At the DFT-r2SCAN level, Ti4MoOs3 (No. 229) shows a formation energy of -0.63 eV per atom.
According to r²SCAN+rVV10, HgCd3S4 (No. 221) has a net magnetic moment of 0.00 μB per atom.
According to a photovoltaic cell's simulation (drift-diffusion, with G0W0's gap and AMSET on r²SCAN's bands), ZnGaAlAs2Se (No. 156) (light: 638, lifetime: 1, gap: G0W0, bands: semilocal) has a cell efficiency under the laser at 638 nm of 0.00 %.
At the DFT-r2SCAN level, Ta4Cr5B8 (No. 87) shows a shear modulus of 194.6 GPa and a Young's modulus of 467 GPa.
According to DFT-r2SCAN, the (111) surface of LiBaSr2Sc2GaAs2O5 (Cmme) has a surface energy of 1.00 J/m².
According to r²SCAN+U, Fe4Ge3O12 (No. 1) has a gain of the lowest order found, collinear or not, over the try's own of 25.4 meV per magnetic atom, a gain of a non-collinear order with the crystal held of 0.0 meV per magnetic atom, a gain of a non-collinear order over the lowest collinear one of 0.0 meV per magnetic atom, a gain of a non-coplanar order over the lowest flat or collinear one of 0.0 meV per magnetic atom, a lead of the lowest order, collinear or not, over parallel spins of 166 meV per magnetic atom and a magnetisation with spins free to turn of 0.00 T.
At the r²SCAN+U level, CrVF5 (No. 15) shows a formation energy of -2.97 eV per atom.
At the r²SCAN+U level, a (0001) slab of LiMnF3 (No. 161) shows a surface energy of 0.72 J/m².
According to r²SCAN+rVV10, Nb2S5 (No. 8) has a net magnetic moment of 0.00 μB per atom.
According to r²SCAN+rVV10, BiMg2Se3F (No. 2) has a net magnetic moment of 0.00 μB per atom.
According to DFT-r2SCAN, Mg2Sc2Ti5V6N15 (C2/m) has a density of 5.18 g/cm³, a cohesive energy of 6.10 eV/atom and a states at Fermi level of 0.186 per eV per atom.
According to DFT-r2SCAN, the (101) surface of Ag2HgMoS4 (I-42m) has a surface energy of 0.08 J/m².
At the DFT-r2SCAN level, Ta2ON2 (No. 44) shows a formation energy of -1.79 eV per atom.
According to diffusion Monte Carlo on cohesion (with LDA's fixed nodes, against r²SCAN), alpha-quartz-type AlPO4 has a correction by diffusion Monte Carlo to the cohesive energy of -0.01 eV per atom.
According to DFT-r2SCAN, LaZnO2 (No. 38) has a density of 6.71 g/cm³, an energy above competing phases of 67 meV/atom, a cohesive energy of 5.41 eV/atom and a states at Fermi level of 0.03 per eV per atom.
At the DFT-r2SCAN level, B2CO (No. 38) shows a formation energy of -0.99 eV per atom.
At the DFT-r2SCAN level, BaV2Sb2 (No. 127) shows a formation energy of -0.47 eV per atom.
According to r²SCAN+rVV10, Ag2ZnSnS3 (No. 9) has a formation energy of -0.46 eV per atom.
According to DFT-r2SCAN, LaNb3Ga2B4 (No. 47) has a formation energy of -0.65 eV per atom.
According to DFT-PBEsol, ScTi3Mo2Al2 (No. 115) has a volume of 16.1 Å³ per atom.
At the r²SCAN+rVV10 level, a (0001) slab of GeSb2S4 (No. 166) shows a surface energy of 0.15 J/m².
At the DFT-r2SCAN level, W3Ru3Cd (No. 187) (remark: the magnetic order is undecided) shows a net magnetic moment of 0.07 μB per atom.
At the DFT-r2SCAN level, V6Mo13N20 (No. 147) shows a formation energy of -0.79 eV per atom.
According to DFT-r2SCAN, Mn4Rh2IrGa (No. 119) has a bulk modulus of 159 GPa.
According to DFT-r2SCAN, Mn2BiSb (P4mm) has a bulk modulus of 18 GPa.
At the DFT-r2SCAN level, ZrTiO4 (No. 13) shows a shear modulus of 47 GPa and a Young's modulus of 131 GPa. In the lab, ZrTiO4 (alloy, Pbcn) shows a Young's modulus of 161 GPa (impulse excitation on ceramics of several porosities).
At the r²SCAN+rVV10 level, MgAuInSe2 (No. 147) shows a net magnetic moment of 0.00 μB per atom.
According to DFT-r2SCAN, Ir2OsO6 (No. 136) has a formation energy of -1.01 eV per atom.
At the DFT-r2SCAN level, Pt2Ru3O7 (No. 36) shows a volume of 11.4 Å³ per atom.
At the r²SCAN+rVV10 level, CuNiCoSnS4 (No. 4) shows a volume of 16.5 Å³ per atom.
According to r²SCAN+rVV10, Y2Mn3P4 (No. 36) has a net magnetic moment of 0.00 μB per atom.
At the r²SCAN+U level, LaMnF6 (P42/m) shows a volume of 13.2 Å³ per atom.